Computed values

AuAgF6 (R-3)
functional: r²SCAN+SOC
ΔH_f: -1.2 eV/atom

W4NbC5 (tungsten niobium carbide) (Amm2, orthorhombic)
functional: DFT (PBEsol)
ρ(300 K): 15 μΩ·cm

TaWPd6 (Cmmm)
functional: DFT (r2SCAN)
ΔH_f: -0.2 eV/atom

C3GeSi4 (P-43m, cubic)
functional: WC
volume: 13 Å³/atom

Cs2MoF5 (cesium molybdenum fluoride) (P4/mmm, tetragonal)
functional: r²SCAN+D3(BJ)-ATM
remark: not the ground state
ΔH_f: -2.9 eV/atom

Co2Zn2Ge (P-3m1)
functional: LAK
remark: doubtful: the average over energy may be far from the value at the Fermi level itself, and can even change the other way
near-Fermi-level density of states (DOS, window half-width ≈ 0.2 eV): 0.555 states/eV per atom

SrAl2S4 (strontium thioaluminate) (I422, tetragonal), -1.6% biaxial strain in the (110) plane
functional: r²SCAN+D3(BJ)
strain energy E_s: 4.076 meV atom⁻¹
⟨σ_∥⟩ (tension positive): -1.807 GPa

Ti-Nb-Ni-Zn compound TiNbNi2Zn2 (P-3m1, trigonal), at 20 GPa
functional: DFT (r2SCAN)
remark: without LO-TO splitting
highest phonon wavenumber at q = 0 (without LO–TO splitting): 364 1/cm

ScIn2AlN4 (scandium indium aluminum nitride) (Cmmm, orthorhombic), at 3 GPa
functional: hybrid DFT (HSE06)
calculated electronic band gap: 2.3 eV

ScSbO4 (Cmmm), -3% biaxial strain in the (010) plane, other dimensions held
functional: r²SCAN0
calculated E_g^dir: 5.259 eV

α-SnSe (Pnma), -0.8% uniaxial strain along [100]
functional: r²SCAN+rVV10
remark: without LO-TO splitting
highest phonon wavenumber at q = 0 (without LO–TO splitting): 195 1/cm

SrGa2Te4 (I422)
functional: evGW0@r²SCAN
calculated electronic band gap: 1.4 eV
observed: SrGa2Te4 (I4/mcm): band gap = 0.93 eV (powder, 295 K, diffuse reflectance)

CuAgHgSnSe2Te2 (C2), +1.6% biaxial strain in the (010) plane
functional: DFT (PBEsol)
remark: without LO-TO splitting
highest phonon wavenumber at q = 0 (without LO–TO splitting): 197 1/cm

Ga4N3P (Pm), on the lattice of Al4N3P
functional: hybrid DFT (HSE06)
calculated E_g^dir: 0.675 eV

Ti4MoCo3 (P4/mmm)
functional: r²SCAN+rVV10
volume: 13 Å³/atom

Sr-Zn compound Sr2Zn (I4/mcm, tetragonal)
functional: DFT (r2SCAN)
ΔH_f: -0.1 eV/atom